GeHf₂N₄ (Pm) / GGA-PBEsol / mean Hf-site bond distance (CN = 4): 2.049 Å
η-carbide Al₂CNiTi₃ / GGA-PBE / net magnetization: 0.00 μB per atom
FNPbSr (R3m) / GGA-PBEsol / mass density: 6.841 g/cm³ / ⟨dNN⟩: 2.424 Å / lattice parameter a: 3.638 Å / cell length c: 20.83 Å / mean Pb-site bond distance (CN = 3): 2.457 Å
CTa (P6₃/mmc), started as wurtzite / r²SCAN / E_f: -0.59 eV/atom; vs lab value: CTa (Fm-3m): formation enthalpy = -144.1 kJ/mol (compiled thermochemical value)
Bi₂Ga₂InP (I4̄m2), -1% uniaxial strain along [100] / GGA-PBEsol / calculated band gap: 0.00 eV
BrGaS (Pmmn) / vdW-DF-cx / hole conductivity effective mass (directional harmonic mean): 0.694 m_e
C₄Ta₃W (C2/m), C2/m order with 46% unlike pairs / r²SCAN / density of states N(E) averaged over approximately EF ± 0.4 eV: 0.271 states/eV per atom
MoNbSe₄ (P6̄m2), -2.4% biaxial strain in the (0001) plane / rev-vdW-DF2 / lattice parameter a: 3.295 Å / cell length c: 13.02 Å / mass density: 6.844 g/cm³ / ⟨dNN⟩: 2.558 Å / shortest Se–neighbor distance in the first coordination shell: 2.537 Å / maximum first-shell bond length around selenium: 2.579 Å
N₈Nb₄Ta₃V (Cm) / r²SCAN / mean atomic volume: 10.6 Å³/atom
AlW₃ (Immm), +2.4% uniaxial strain along [001] / GGA-PBE / lattice parameter a: 3.166 Å / lattice parameter b: 4.446 Å / cell length c: 9.065 Å / mass density: 15.05 g/cm³ / ⟨dNN⟩: 2.702 Å / shortest Al–neighbor distance in the first coordination shell: 2.729 Å
CuInP₄Sn₂ (I4̄), -1.2% uniaxial strain along [001] / GGA-PBEsol / ⟨ε⊥⟩: 0.415 %
HfZr2TiO8 (P2), +2.25% shear strain between [010] and [001] / r²SCAN / strain-induced change in total energy: 1.017 meV per atom / shear stress σs: 1.071 GPa
NbO₄Sc (P2₁/c) / GGA-PBE / mean atomic volume: 11.1 Å³/atom
MnSe (R3̄m), at 6 GPa / LAK / net magnetization: 0.00 μB per atom
CdNa₄Tl₃ (P4̄m2) / GGA-PBE / mean atomic volume: 27.3 Å³/atom
NiSi (Fm3̄m) / PW91 / calculated band gap: 0.00 eV; vs lab value: NiSi (Pnma): band gap = 0 eV (a metal, no gap)
PbTe₄Zn₃ (P6₃mc) / MACE-MPA-0 (machine-learned potential) / elastic modulus C11: 27.66 GPa / elastic modulus C12: 32.48 GPa / elastic modulus C13: 26.98 GPa / elastic modulus C33: 45.33 GPa / elastic modulus C44: -10.24 GPa
Fe2InO4 (R-3m), spins alternating (10-10) planes / GGA-PBE / net magnetization: 0.00 μB per atom
C₃GeSn₄ (Amm2) / PET-OMAD-S (machine-learned potential) / lowest zone-center optical phonon frequency (negative if imaginary): 63.86 cm-1
Ir4CoCu4Al7 (Cmm2) / GGA-PBE / net magnetization: 0.15 μB per atom
As₂Cl₂Co₂Ni (Cm) / PET-OMat-S (machine-learned potential) / E_f: -0.18 eV/atom
ordered CuIn₀.₅Ga₀.₅O₂ (C2/m) / MACE-MPA-0 (machine-learned potential) (remark: without LO-TO splitting) / top zone-centre optical mode: 611 cm-1
BiO₆Pb₂Ta (Amm2) / GGA-PBEsol / electron effective mass: 0.52 m_e
ordered Sn₀.₅Si₀.₅C (P6₃mc) / SCAN (remark: doubtful: it includes the strain energy of another functional's geometry) / E_f: 0.41 eV/atom